BiLi2Rb4Sb in #38, +3% axial strain in the [001] direction by PET-OMat-S (machine-learned potential) => cell volume per atom 42.0 Å3/atom
AuIr4PdZn6 in #139 by DFT-HSE06 => cell volume per atom 14.0 Å3/atom
Ti2CN4 in P-3m1 by BEEF-vdW => cell volume per atom 10.8 Å3/atom
CaPdRuSi2 in #22 by DFT-PBEsol => cell volume per atom 16.6 Å3/atom
IrRuCuAl in F-43m by N12 => cell volume per atom 13.0 Å3/atom
MgTe in #166, -1% axial strain in the [11-20] direction by r2SCAN+D3(BJ) => cell volume per atom 32.7 Å3/atom [measured: unstrained MgTe (P63mc): volume = 33.00 Å³/atom (diffraction)]
BrO4Y3 in #123 by DFT-PBEsol => cell volume per atom 16.8 Å3/atom
AlSiTe3 in #162 by rVV10 => cell volume per atom 29.9 Å3/atom
Ca3LaFe4C4 in I4mm by DFT-r2SCAN => cell volume per atom 16.3 Å3/atom
Ni6SnV in #123 by BEEF-vdW => cell volume per atom 12.3 Å3/atom
PbH4 in C2/c, at 8 GPa by r2SCAN+rVV10 => cell volume per atom 8.8 Å3/atom
Al2B4Hf3 in #155 by DFT (LDA) => cell volume per atom 12.0 Å3/atom